1. hexagonal InGaO3 (P63/mmc): LDA (VWN) computed smallest direct gap 1.727 eV [experimental value: InGaO3 (β-Ga2O3 type, C2/m): band gap 3.3 eV (approximate)]
2. GaAlO3 (Cm), -2.25% biaxial strain in the (100) plane: GLLB-SC computed smallest direct gap 6.004 eV [experimental value: GaAlO3 (alloy, R-3c): band gap 6.45 eV (film, XPS energy-loss onset)]
3. PtAsF, sheet, in-plane uniaxial ε = +3%, ⊥ shortest lattice translation, other dimensions kept constant: HSE06 computed smallest direct gap 3.009 eV
4. WMo3Te8 (P-6m2), +3% uniaxial strain along [1-100], other dimensions held: HSE06@PBE computed smallest direct gap 1.254 eV
5. ordered Ge0.5Si0.5O2 (F-43m, No. 216): PBE0@PBE computed smallest direct gap 6.983 eV
6. InGaAlSb3 (Imm2, No. 44), biaxially strained by +2% in the (100) plane, cell otherwise fixed: r2SCAN computed smallest direct gap 0.340 eV
7. ordered ZnSe0.5S0.5 (P3m1, No. 156), -2% strain applied along the [11-20] axis: PBE computed smallest direct gap 1.468 eV
8. SrMgS2 (R-3m, No. 166), uniaxially strained by +2% along [11-20], zero transverse strain: HSE06@PBE computed smallest direct gap 3.926 eV